DFT results

TaReTe$_4$ (space group Pmmn, orthorhombic); r²SCAN+rVV10; strong optical absorption onset E$_{onset}$ at 10 μm⁻¹: 1.082 eV; reflectivity at 589 nm: 42.13 %; RI at 589 nm: 4.357; imaginary part of the refractive index at 589 nm: 1.191; RI at 193 nm: 1.517; imaginary part of the refractive index at 193 nm: 2.129
SnGe$_2$SiO$_8$ (space group Cmmm, orthorhombic); DFT (PBEsol); volume: 9.6 A^3/atom
Zn$_8$SeTe$_7$ (space group Pmm2, orthorhombic); HSE06 hybrid DFT; calculated direct band gap: 1.930 eV; directional harmonic mean hole mass ⟨1/m$_h$*⟩⁻¹: 0.239 m_e
Zr$_2$Nb$_2$Si$_3$ (space group C2/m, monoclinic); HSE06 hybrid DFT; calculated energy gap: 0.00 eV
stannite Cu2ZnGeSe4 (space group I-42m), +3% uniaxial strain along [110]; DFT (PBEsol); volume: 21.6 A^3/atom; vs observed: unstrained Cu2ZnGeSe4 (I-42m): volume = 21.73 Å³/atom (diffraction)
Al$_5$B$_2$P$_2$As$_5$ (space group R3m, rhombohedral), +1% equibiaxial strain in (0001); DFT (PBEsol) (remark: doubtful: the gap is so narrow that the bands may be inverted); directional harmonic mean hole mass ⟨1/m$_h$*⟩⁻¹: 0.269 m_e
Tl2MoBr5I (space group I4mm); r2SCAN meta-GGA; formation enthalpy: -0.92 eV per atom
Pt$_3$Ni$_5$Ge$_3$Si$_5$ (space group Cm, monoclinic), under 9 GPa; DFT-LDA; density of states N(E) averaged over approximately E$_F$ ± 0.4 eV: 0.301 states/eV per atom
Ti$_5$In$_4$Ge (space group P4/mmm, tetragonal); DFT (PBEsol); density of states N(E) averaged over approximately E$_F$ ± 0.2 eV: 0.776 states/eV per atom
In$_3$Ga$_2$As$_2$Sb$_3$ (space group Cm, monoclinic); PET-OMAD-S (machine-learned potential); volume: 29.5 A^3/atom
ZrW$_2$AlC$_4$ (space group C2/m, monoclinic); BLYP; formation enthalpy: -0.26 eV per atom
Ge$_2$BiSbS$_6$ (space group Cm, monoclinic); DFT-LDA (remark: doubtful: it includes the strain energy of another functional's geometry); formation enthalpy: -0.37 eV per atom
Nb2GaC MAX phase (space group P63/mmc); r2SCAN meta-GGA; lattice parameter along the a axis: 3.139 Å; lattice parameter c: 13.53 Å; mass density: 7.693 g/cm³; average nearest-neighbor distance: 2.344 Å; vs observed: a = 3.131 Å (Cr2AlC type), density = 7.73 g/cm³ (theoretical density from lattice parameters)
rock-salt LaSb (space group Fm-3m); DFT (PBEsol); density of states N(E) averaged over approximately E$_F$ ± 0.2 eV: 0.153 states/eV per atom; average Fermi velocity: 5.018 10⁵ m/s; ΔE (vs. P4/mmm phase): -227.5 meV atom⁻¹
Pd6Ni2AgSn3 (space group C2/m); DFT (PBEsol); volume: 15.2 A^3/atom
C$_2$H$_6$Cl$_2$SO (space group P2$_1$, monoclinic); DD-r²SCANH; calculated direct band gap: 5.197 eV